Simulation summary

ordered Zn₀.₅Hg₀.₅Se₀.₂₅Te₀.₇₅ (P3m1, No. 156), -0.8% (101̄0) biaxial strain by DFT-PBEsol => E_strain 0.838 meV/atom, half-trace of the in-plane stress tensor (compression negative) -0.590 GPa
AlFeMnMo (P4mm, No. 99), +2.4% (100) biaxial strain by DFT-PBEsol => density of electronic states g(E) within roughly 0.2 eV on either side of the Fermi level 0.463 states/eV per atom, mean carrier speed at the Fermi energy 2.568 10⁵ m/s, E_strain 17.75 meV/atom, half-trace of the in-plane stress tensor (compression negative) 9.473 GPa
Cl (P2₁/c, No. 14) by DFT (LDA) (remark: without LO-TO splitting) => top zone-centre optical mode 436 1/cm; vs experiment: Cl (Cmce): highest zone-centre phonon = 539 cm⁻¹ (Raman spectroscopy)
ordered Cd₀.₆Hg₀.₄Se (I4̄m2, No. 119), uniaxially strained by +2% along [100] by DFT-HSE06 => computed minimum direct band gap 0.681 eV, E_strain 1.670 meV/atom, uniaxial stress (tension positive) 0.921 GPa
zincblende Si₀.₅Ge₀.₅, under uniaxial strain of +2.25% in the [110] direction, other dimensions fixed by Tersoff (force field) (remark: without LO-TO splitting) => top zone-centre optical mode 438 1/cm; vs experiment: Si0.5Ge0.5 (diamond-type random alloy, Fd-3m): highest zone-centre phonon = 490 cm⁻¹ (film, 300 K, Raman scattering)
zinc-blende CdTe (F-43m), +2% uniaxial strain along [001] by DFT (LDA) => E_strain 1.014 meV/atom, uniaxial stress (tension positive) 0.496 GPa
BiAgMgBa (F4̄3m, No. 216) by DFT-PBEsol => enthalpy of formation -0.32 eV/atom
Y2ZrInN (P4/mmm) by DFT-r2SCAN => average volume per atom 20.9 Å³ per atom